Computed values

GeSiO$_{4}$ (space group C2, No. 5) was studied in PBE, where its mean distance from Ge to its 4 nearest neighbours equals 1.773 Å.
Within PET-OMAD-S (machine-learned potential), intermetallic TaMo (space group Pm$\bar{3}$m, No. 221) is found to have an energy of mixing from Mo and Ta in the Im-3m structure of -171.0 meV/atom.
Within r2SCAN, Ta$_{2}$NbWO$_{8}$ (tantalum niobium tungsten oxide) (space group Pmmm, No. 47) is found to have a formation energy of -2.60 eV/atom.
InN (space group F-43m) was studied in PBEsol, where its volume equals 15.5 Å³/atom. In experiments on InN (P63mc), the volume is 15.39 Å³/atom (diffraction).
A (101)-oriented surface of ThCr2Si2-type BaRh$_{2}$As$_{2}$ (film thickness 7.7 Å) was studied in MACE-MPA-0 (machine-learned potential), where its surface energy equals 0.71 J/m2.
Within PBE, a neutral O vacancy (site 1 of 3) in GeSi$_{2}$O$_{6}$ (space group C2, No. 5) (periodic cell with 36 atoms) is found to have a mean outward shift of the defect site's first shell of neighbours of -0.286 Å and a largest shift of a host atom of 0.426 Å.
Tl$_{2}$InGaSe$_{4}$ (thallium indium gallium selenide) (space group I$\bar{4}$2m, No. 121) was studied in PBEsol, where its volume equals 26.3 Å³/atom.
cubic CsO$_{4}$Cl was studied in PBEsol, where its formation energy equals -0.70 eV/atom. Measurements on CsO4Cl (Pnma) find a formation enthalpy of -0.7654 eV/atom (298 K).
A Sb-for-Ge substitution (site 1 of 12) in Ge$_{3}$C (space group Cm, No. 8) (1 in every 36 substituted) was studied in MACE-MPA-0 (machine-learned potential), where its substitution energy equals 0.55 eV.
Within PBE+D3(BJ), a 2D form of HfZr$_{2}$Se$_{5}$Te (space group Cm, No. 8) (thickness 1 layer) is found to have a formation energy of -1.15 eV/atom.
intermetallic AgCuZn$_{3}$ (space group P3m1, No. 156) was studied in PBE, where its lowest optical phonon at the zone centre (negative if imaginary) equals 52.11 cm⁻¹.
Within r2SCAN, the (10-10) surface of Pt2Si (space group P-62m) (5.6 Å film) is found to have a mean distance to the nearest neighbour of 2.368 Å, a distance between the film's outermost nuclei of 4.030 Å and a shortest distance between two atoms of 2.344 Å.